Experiment gives CdS (F-43m) a volume of 24.81 Å³/atom (diffraction). At the SevenNet-l3i5 (machine-learned potential) level, zincblende cadmium(II) sulfide (space group F-43m, cubic) shows a volume per atom of 26.2 Å³/atom.

At the GGA-PBE level, ordered HgSe0.5Te0.5 (space group P3m1, trigonal) shows a volume per atom of 33.9 Å³/atom.

In experiments on InF3 (R-3c), the volume is 15.19 Å³/atom (diffraction). At the LDA level, InF3 (space group Pm-3m) shows a volume per atom of 17.1 Å³/atom.

At the SevenNet-0 (machine-learned potential) level, Ga2NAs (space group P3m1, trigonal) shows a volume per atom of 18.1 Å³/atom.

At the GGA-PBE level, Ba3Ru2O7 (space group I4/mmm) shows a volume per atom of 14.8 Å³/atom.

As measured, TiO2 (P42/mnm) at ambient pressure has a volume of 10.39 Å³/atom (300 K, diffraction). At the MACE-MPA-0 (machine-learned potential) level, titania (space group Fd-3m, cubic) (4.5 GPa) shows a volume per atom of 23.6 Å³/atom.

According to GGA-PBE, TiHfCN (space group P4/mmm) (-2.4% biaxial strain in the (100) plane) has a volume per atom of 10.8 Å³/atom.

At the LDA level, ScGa2AlO6 (space group R3, rhombohedral) shows a volume per atom of 9.6 Å³/atom.

When GeS (Pnma) at ambient pressure is measured, the volume is 20.48 Å³/atom (diffraction). According to GGA-PBEsol, rock-salt GeS (space group Fm-3m) (at 2.5 GPa) has a volume per atom of 18.4 Å³/atom.

As measured, ZnO (P63mc) has a volume of 11.90 Å³/atom (293 K, diffraction). At the rigid-ion Morse (force field) level, zincblende zinc(II) oxide shows a volume per atom of 11.7 Å³/atom.

At the GGA-PBE level, half-Heusler ScPdSb ((110) plane strained biaxially by +1.5%) shows a volume per atom of 22.3 Å³/atom.

At the GGA-PBE level, Sc3Cr2Si3 (space group Cmcm, orthorhombic) shows a volume per atom of 16.9 Å³/atom.

In experiments on TiAu (Pm-3m), the volume is 17.23 Å³/atom (diffraction). At the EAM (force field) level, B2 TiAu shows a volume per atom of 18.1 Å³/atom.

In experiments on unstrained LaNi2 (Fd-3m), the volume is 16.80 Å³/atom (diffraction). At the r²SCAN level, C15 LaNi2 (space group Fd-3m) (-4.5% biaxial strain in the (001) plane) shows a volume per atom of 15.7 Å³/atom.

According to bond-order (force field), Cd3SeTe2 (space group Cm) (-0.5% uniaxial strain along [001]) has a volume per atom of 31.7 Å³/atom.

At the GGA-PBEsol level, Li4OS (space group P-43m, cubic) shows a volume per atom of 17.0 Å³/atom.

According to EAM (force field), Ta2WMo2 (space group Fmmm) (+0.8% uniaxial strain along [001]) has a volume per atom of 16.5 Å³/atom.

At the revPBE level, ordered MgTe0.25Se0.25S0.5 (space group Cm, monoclinic) shows a volume per atom of 27.6 Å³/atom.

At the rigid-ion Morse (force field) level, SnGeO4 (space group Cmmm) (-1% biaxial strain in the (001) plane) shows a volume per atom of 10.5 Å³/atom.

According to GGA-PBE, ordered Si0.5Ge1.5N2O (space group P1, triclinic) (+1.6% [010] uniaxial strain) has a volume per atom of 13.8 Å³/atom.

According to revPBE, NaYBi (space group I4/mmm) has a volume per atom of 30.5 Å³/atom.

According to GGA-PBEsol, NiAuSn8 (space group C222, orthorhombic) (-0.75% [010] uniaxial strain) has a volume per atom of 23.4 Å³/atom.

At the GGA-PBEsol level, IrCo3GeSi3 (space group R3) (at 2.5 GPa) shows a volume per atom of 11.5 Å³/atom.

At the MACE-MPA-0 (machine-learned potential) level, ordered Cd0.25Mg0.5Zn0.25Te (space group Cm, monoclinic) shows a volume per atom of 34.0 Å³/atom.

At the GGA-PBE level, ZrAl5C6 (space group C2/m, monoclinic) shows a volume per atom of 10.4 Å³/atom.

According to PBE+U, Pb3SnTi2O9 (space group Cmm2, orthorhombic) has a volume per atom of 13.7 Å³/atom.

When Mg2SiO4 (Pnma) is measured, the volume is 10.36 Å³/atom (295 K, diffraction). According to GGA-PBEsol, dimagnesium silicate (space group Pbam, orthorhombic) has a volume per atom of 8.8 Å³/atom.

According to GGA-PBE, ordered InTe0.5S0.5 (space group Ima2, orthorhombic) has a volume per atom of 30.2 Å³/atom.

In the lab, GaAs (F-43m) shows a volume of 22.59 Å³/atom (diffraction). At the GGA-PBEsol level, zincblende gallium(III) arsenide (space group F-43m, cubic) shows a volume per atom of 22.7 Å³/atom.

At the GFN1-xTB (tight binding) level, ZnGa6SiN8 (space group Pm, monoclinic) (6 GPa) shows a volume per atom of 12.0 Å³/atom.

At the rev-vdW-DF2 level, HfSnO4 (space group P-4m2) shows a volume per atom of 11.4 Å³/atom.

According to PET-OMat-S (machine-learned potential), ordered W0.5Mo0.5Co3 (space group P-6m2, hexagonal) (10 GPa) has a volume per atom of 11.1 Å³/atom.